Computed values

kesterite-type copper magnesium tin sulfide was studied in DFT-HSE06, where its calculated bandgap energy equals 1.54 eV. When Cu2MgSnS4 (I-4) is measured, the band gap is 1.55 eV (film, optical absorption).
Within DFT-r2SCAN, a FeNi3(20-21) slab in P63/mmc, #194 is found to have a specific surface energy of 2.43 J/m^2.